First-principles data

## PPdRu (F-43m, cubic)
vdW-DF-C09 results
atomic volume: 14 Å³ per atom

## CoNi₃ (R-3m, rhombohedral), +2.4% isotropic strain within the (0001) plane
EAM (force field) results
atomic volume: 11 Å³ per atom

## ordered Cd₀.₅Hg₀.₅S₀.₅Te₀.₅ (R3m, rhombohedral), -3.6% isotropic strain within the (10-10) plane
DFT-r2SCAN results
atomic volume: 29 Å³ per atom

## BaPo₃SSr₅Te₂ (Cm, monoclinic)
DFT-PBEsol results
atomic volume: 36 Å³ per atom

## AsBiGe₂Se₅ (Cm, monoclinic)
DFT-r2SCAN results
atomic volume: 27 Å³ per atom

## AgAl₂Ti (Fm-3m, cubic)
r2SCAN+D3(BJ)-ATM results
atomic volume: 16 Å³ per atom

## InGa3P4 (Pm)
DFT-PBEsol results
atomic volume: 21 Å³ per atom

## ordered CaHf₀.₅Zr₀.₅Sb₀.₅P₁.₅ (Pm, monoclinic), at p = 1 GPa
PET-MAD-S 1.6 (machine-learned potential) results
atomic volume: 22 Å³ per atom

## GeSiW (P-62m, hexagonal)
optB88-vdW results
atomic volume: 16 Å³ per atom

## wurtzite AlN (P63mc), +2% uniaxial strain along [0001]
DFT-PBEsol results
atomic volume: 11 Å³ per atom
expt.: unstrained AlN (P63mc): volume 10.43 Å³/atom (diffraction)

## Al₅AsInSb₅ (P3m1, trigonal)
TM results
atomic volume: 29 Å³ per atom

## Ag₂In (Cmcm, orthorhombic), -1.5% isotropic strain within the (001) plane
DFT-r2SCAN results
atomic volume: 19 Å³ per atom

## RbScTe₂ (R-3m, rhombohedral)
PET-OMat-S (machine-learned potential) results
atomic volume: 35 Å³ per atom

## Ba2CN2Br2 (C2/m)
DFT-r2SCAN results
atomic volume: 27 Å³ per atom

## MoTa₅ (P4/mmm, tetragonal)
DFT-r2SCAN results
atomic volume: 18 Å³ per atom

## AsTeBr (P63mc)
r2SCAN+D3(BJ) results
atomic volume: 29 Å³ per atom

## LaNO₂Ti (I2₁2₁2₁, orthorhombic)
r2SCAN+D3(BJ) results
atomic volume: 12 Å³ per atom

## AuCrSe₄ (P2/m, monoclinic)
HSE03 results
atomic volume: 23 Å³ per atom

## Cu₂MgSeSiTe₃ (Cm, monoclinic), +1.5% isotropic strain within the (001) plane
PET-MAD-S 1.6 (machine-learned potential) results
atomic volume: 26 Å³ per atom

## Br₆MgSn (R-3, rhombohedral), -1.5% isotropic strain within the (0001) plane
DFT-r2SCAN results
atomic volume: 28 Å³ per atom

## CaGe₂PtSi (I4mm, tetragonal), +1.2% isotropic strain within the (110) plane
SCAN results
atomic volume: 19 Å³ per atom

## Ga4GeBi2Se (I-42m)
r2SCAN+rVV10+SOC results
atomic volume: 27 Å³ per atom

## SnTi₃ (Pm-3m, cubic), +0.8% isotropic strain within the (001) plane
WC results
atomic volume: 17 Å³ per atom

## NbScSi₄Zr₄ (P4/m, tetragonal)
DFT-PBEsol results
atomic volume: 18 Å³ per atom

## Al₂Ga₄N₄PSb (Cm, monoclinic), +3% isotropic strain within the (100) plane
SOGGA results
atomic volume: 15 Å³ per atom

## Ba₂O₅RbTa (Immm, orthorhombic), +1.6% isotropic strain within the (010) plane
r2SCAN+D3(BJ) results
atomic volume: 18 Å³ per atom

## Ga₂V₂Y (I4/mmm, tetragonal)
DFT-PBEsol results
atomic volume: 17 Å³ per atom

## ordered InP₀.₈Sb₀.₂ (Cm, monoclinic), +3% [100] uniaxial strain
Hartree-Fock results
atomic volume: 29 Å³ per atom

## Ga₂Os (I4/mmm, tetragonal)
TM results
atomic volume: 14 Å³ per atom

## Ti2S2SeTe (P3m1)
r2SCAN+rVV10+SOC results
atomic volume: 22 Å³ per atom

## Heusler Fe₂GaV, -1.5% isotropic strain within the (001) plane
DFT-PBEsol results
atomic volume: 11 Å³ per atom

## IrMo₄Rh₃ (I4/mmm, tetragonal)
PET-OMAD-S (machine-learned potential) results
atomic volume: 14 Å³ per atom